Calculated properties

We ran r2SCAN on Cr₃O₈ [Cmmm] (remark: the magnetic order is undecided) and found that its largest atom-resolved magnetic moment is 0.14 μB, its spontaneous magnetization is 0.02 T, its modulus of the electron spin polarization P(E_F) is 3 % and its E(lowest non-FM order) − E(FM) is 2 meV per magnetic atom.

When V₂WO₆ [P4₂/mnm] is calculated with r2SCAN+U, the largest atom-resolved magnetic moment is 1.51 μB, the spontaneous magnetization is 0.00 T and the E(lowest non-FM order) − E(FM) is -20 meV per magnetic atom. When V2WO6 (P42/mnm) is measured, the ordered moment is 0.9 μB (for V, neutron powder diffraction).

When Ni₅Ir [C2/m] is calculated with r2SCAN, the largest atom-resolved magnetic moment is 0.91 μB, the spontaneous magnetization is 0.83 T, the modulus of the electron spin polarization P(E_F) is 71 % and the E(lowest non-FM order) − E(FM) is 54 meV per magnetic atom.

When Er₅Hg₂Te₂ [Cmce] is calculated with r2SCAN+rVV10 (remark: 4f moments left out), the largest atom-resolved magnetic moment is 0.07 μB, the spontaneous magnetization is 0.04 T, the modulus of the electron spin polarization P(E_F) is 54 % and the E(lowest non-FM order) − E(FM) is 5 meV per magnetic atom.

We ran r2SCAN on FeNi4 [I4/m] and found that its largest atom-resolved magnetic moment is 3.09 μB, its spontaneous magnetization is 1.26 T, its modulus of the electron spin polarization P(E_F) is 72 % and its E(lowest non-FM order) − E(FM) is 70 meV per magnetic atom. In the lab, Ni0.8Fe0.2 (alloy, Fm-3m) shows a saturation magnetisation of 1 T (Brillouin light scattering).

When Mn₄FeGe₃ [P3̄1m] is calculated with r2SCAN, the largest atom-resolved magnetic moment is 3.45 μB, the spontaneous magnetization is 1.58 T, the modulus of the electron spin polarization P(E_F) is 15 % and the E(lowest non-FM order) − E(FM) is 90 meV per magnetic atom. When Mn0.8Fe0.2Ge0.6 (alloy, P63/mcm) is measured, the saturation moment per atom is 1.469 μB (saturation moment per metal atom).

When FeTi₄Ge₂TaO₁₆ [C2/m] is calculated with r2SCAN+U, the largest atom-resolved magnetic moment is 4.01 μB, the spontaneous magnetization is 0.00 T and the E(lowest non-FM order) − E(FM) is -3 meV per magnetic atom.

We ran r2SCAN on Ni₂ScIn₂SnO₈ [C2/m] and found that its largest atom-resolved magnetic moment is 1.59 μB, its spontaneous magnetization is 0.24 T and its modulus of the electron spin polarization P(E_F) is 67 %.